First-principles data

We ran HSE06 hybrid DFT on PaIrSn [#216] and found that its calculated Eg^dir is 1.08 eV.
When the (001) face of Sr₂Pd₂Pt [#71] is calculated with r2SCAN meta-GGA, the surface energy per unit area is 0.75 J m⁻².
When the (110) face of PuCl₅ [#15] is calculated with the study of adsorption in HSE06 (starting from r²SCAN+rVV10's structures), the CO adsorption energy (HSE06) is 0.00 eV.
When Sr₃Nb₂O₇ [#63] is calculated with r2SCAN meta-GGA, the G-modulus is 72 GPa and the Young's modulus E is 187 GPa.
When the (211) surface of Li4CuGa2AsS8 [P-42m] is calculated with r²SCAN+rVV10, the surface energy per unit area is 0.70 J m⁻².
When Fe11Ti(PO4)8 [P-1] is calculated with r²SCAN+U, the volume is 11.7 Å³ per atom.
When Rh₆In₃BiS₄ [#15] (no spin) is calculated with HSE06 hybrid DFT, the calculated band-gap energy is 0.18 eV.
When wurtzite indium arsenide [#186] is calculated with r2SCAN meta-GGA, the volume is 28.5 Å³ per atom. When InAs (F-43m) is measured, the volume is 27.79 Å³/atom (diffraction).
We ran r2SCAN meta-GGA on CuGa3As2Se2 [P-4m2] and found that its bulk modulus B0 is 71 GPa.
We ran r2SCAN meta-GGA on Gd₄Cu₂O [#139] and found that its volume is 22.2 Å³ per atom.
We ran r2SCAN meta-GGA on CsMn6Ir4As2 [I4/mmm] and found that its average surface energy γ_avg of the Wulff particle is 0.68 J m⁻², its percentage of total facet area from the dominant form in the equilibrium morphology is 70 %, its equilibrium morphology flatness is 4.51, its degree of elongation of the equilibrium particle shape is 1, its Wulff shape sphericity Ψ is 0.65 and its 5 nm particle formation energy is -0.371 eV atom⁻¹.
We ran r2SCAN meta-GGA on the (010) surface of Cs3LiCu2Te2S [Cmcm] and found that its surface energy per unit area is 0.09 J m⁻².
We ran r²SCAN+rVV10 on Zn3InAl5Se12 [C2] and found that its formation energy from the elements is -0.91 eV atom⁻¹.
We ran r²SCANh on Li₁₁CuZr₄Nb₄Te₈O₄₈ [#1] and found that its calculated band-gap energy (incl. SOC) is 1.53 eV and its decomposition energy ΔEd (compound minus competing phases) is 18 meV per atom.
When BiVS₃ [#62] is calculated with r²SCAN+rVV10, the density is 5.72 g cm⁻³, the decomposition energy ΔEd (compound minus competing phases) is 13 meV per atom and the cohesive energy is 4.18 eV atom⁻¹.
When SnGe₁₂Si₄ [#227] is calculated with HSE06 hybrid DFT, the calculated band-gap energy is 1.32 eV.
When the (001) surface of Zn5Ga16Ge3As24 [P2] (slab: large) is calculated with RPBE, the energy of hydrogen adsorption with the revised Perdew–Burke–Ernzerhof (RPBE) functional is -0.48 eV, the energy of oxygen adsorption with the revised Perdew–Burke–Ernzerhof (RPBE) functional is 0.99 eV and the RPBE adsorption energy of H relative to that of O is -1.47 eV.
When the (010) face of La₇Mg₅Hf₃TaO₂₄ [#1] is calculated with r2SCAN meta-GGA, the surface energy per unit area is 1.28 J m⁻².
When Ga₈Al₈GeSi₃Sb₈Te₄ [#16] is calculated with r²SCAN+rVV10, the density is 4.58 g cm⁻³, the decomposition energy ΔEd (compound minus competing phases) is 25 meV per atom and the cohesive energy is 3.49 eV atom⁻¹.
When AgMnTeO₆ [#5] is calculated with r²SCAN+U, the volume is 11.9 Å³ per atom.
We ran an optimally tuned hybrid (PBE-based, with a spin-orbit correction) on BeSiAs₂ [#26] and found that its calculated Eg,dir − Eg,fund (OT hybrid functional) is 0.32 eV.
We ran r2SCAN meta-GGA on Ac₂TiO₅ [#33] and found that its magnetization M is 0.00 μB per atom.
We ran r2SCAN meta-GGA on Ba₄Th₃O₁₀ [#61] and found that its volume is 19.0 Å³ per atom.
We ran r²SCAN+U on Ca₂Co₃O₈ [#2] and found that its density is 4.43 g cm⁻³ and its decomposition energy ΔEd (compound minus competing phases) is 40 meV per atom.
When Ta₃OsSi₃ [#63] is calculated with r2SCAN meta-GGA, the bulk modulus B0 is 236 GPa.
When KZr₂Ir₂Pt₂AlAs₂ [#160] is calculated with r2SCAN meta-GGA, the formation energy from the elements is -0.89 eV atom⁻¹.
We ran r2SCAN meta-GGA on a neutral iron vacancy in Fe₃₅Ga₂Al₇Si₂₆ [#148] (Fe-rich) and found that its E_f is 0.34 eV.
We ran HSE06 hybrid DFT on SnGe₇ [#215] and found that its calculated band-gap energy is 0.12 eV. Measurements on SnGe7 (alloy, Fd-3m) find a band gap of 0.46 eV (film, 295 K, photoluminescence peak).
We ran r2SCAN meta-GGA on CuAlSnS₄ [#82] and found that its formation energy from the elements is -0.73 eV atom⁻¹.
We ran r²SCAN+rVV10 on niobium oxytriiodide (NbOI₃) [#5] and found that its magnetization M is 0.00 μB per atom.
We ran r²SCAN+rVV10 on HgSn₆As₁₈ [#166] and found that its G-modulus is 19 GPa and its Young's modulus E is 48 GPa.
When ZnPtTe₄ [#10] is calculated with r²SCAN+D4, the density is 8.48 g cm⁻³, the decomposition energy ΔEd (compound minus competing phases) is 116 meV per atom and the DOS at EF is 0.39 per eV per atom.